DFT results

crystal  space group  system  measured  theory  volume [Å³/atom]
L12 ScIn3  -  -  volume 22.18 Å³/atom (diffraction)  DFT-PBE  24
L12 TaCo3  Pm-3m  -  volume 12.36 Å³/atom (diffraction)  DFT-PBE  12
zinc-blende CdS  F-43m  uniaxial [111] strain of +1.2%  unstrained CdS (F-43m): volume 24.81 Å³/atom (diffraction)  Stillinger-Weber (force field)  25
CsCl-type RuGa  -  -  volume 13.64 Å³/atom (diffraction)  DFT-r2SCAN  13
zinc-blende GaAs  F-43m  -2.4% uniaxial strain along [110]  unstrained GaAs (F-43m): volume 22.59 Å³/atom (diffraction)  PET-OMAD-S (machine-learned potential)  22
CuAg3Br4  Pm-3m  -  -  DFT-r2SCAN  23
Mo2AsN  P-6m2  -  -  DFT-r2SCAN  13
fluorite-type SrCl2  Fm-3m  +2% biaxial strain in the (001) plane  unstrained SrCl2 (Fm-3m): volume 28.23 Å³/atom (diffraction)  PET-OMat-S (machine-learned potential)  30
MgSe  Cmc21  -  -  DFT (LDA)  25
zinc-blende ZnSe  F-43m  -0.8% uniaxial strain along [001]  unstrained ZnSe (F-43m): volume 22.55 Å³/atom (diffraction)  DFT-PBEsol  22
wurtzite ZnS  P63mc  +1% biaxial strain in the (0001) plane  unstrained ZnS (P63mc): volume 19.81 Å³/atom (diffraction)  Stillinger-Weber (force field)  20
CaC2-I  I4/mmm  -  CaC2 (P-1): volume 16.32 Å³/atom (diffraction)  WC  15
Rb2PtC2  P-3m1  -1.5% equibiaxial strain in (0001)  unstrained Rb2PtC2 (P-3m1): volume 26.08 Å³/atom (diffraction)  PET-OMat-S (machine-learned potential)  26
L12 ScAl3  Pm-3m  +1.6% biaxial strain in the (111) plane  -  DFT-PBE  18
antiperovskite Ti3InC  -  -  -  DFT-PBEsol  15
InBN2  P-4m2  -0.5% equibiaxial strain in (001)  -  DFT-PBE  10
CrB-type CaSi  -  -0.8% equibiaxial strain in (001)  unstrained CaSi (Cmcm): volume 24.22 Å³/atom (diffraction)  DFT-PBEsol  23
BaSi  Cmcm  -  volume 30.97 Å³/atom (diffraction)  DFT-r2SCAN  32
CuAl  P63/mmc  -  CuAl (C2/m): volume 14.03 Å³/atom (diffraction)  DFT (LDA)  13
D022 TaAl3  -  -  volume 15.75 Å³/atom (293 K, diffraction)  DFT-PBE  16
YScGaN3  P3m1  -2.25% equibiaxial strain in (0001)  -  DFT-PBEsol  11
RbO2  I4/mmm  -  volume 21.23 Å³/atom (diffraction)  MACE-MPA-0 (machine-learned potential)  21
MgCN2  R-3m  -  -  DFT-PBEsol  11
zinc-blende BN  -  -  volume 5.91 Å³/atom (diffraction)  DFT-PBEsol  6
Al2PAs  P-4m2  +1% equibiaxial strain in (001)  -  DFT-PBEsol  22
LaAuGe  P63mc  +1.5% equibiaxial strain in (0001)  unstrained LaAuGe (P63mc): volume 23.45 Å³/atom (diffraction)  DFT-PBE  25
IrAu  Pm-3m  -  -  DFT-PBEsol  15
ZrWC  P3m1  -  -  DFT-PBE  15
hcp Re  P63/mmc  at 2 GPa  Re (P63/mmc) at ambient pressure: volume 14.71 Å³/atom (diffraction)  DFT-PBEsol  14
InGaN2  P3m1  -  -  GFN1-xTB (tight binding)  15
AlAs  -  uniaxial [001] strain of +4.5%  unstrained AlAs (F-43m): volume 22.67 Å³/atom (diffraction)  GFN1-xTB (tight binding)  22
Hf3ZrN4  Pm-3m  -  -  DFT-PBEsol  11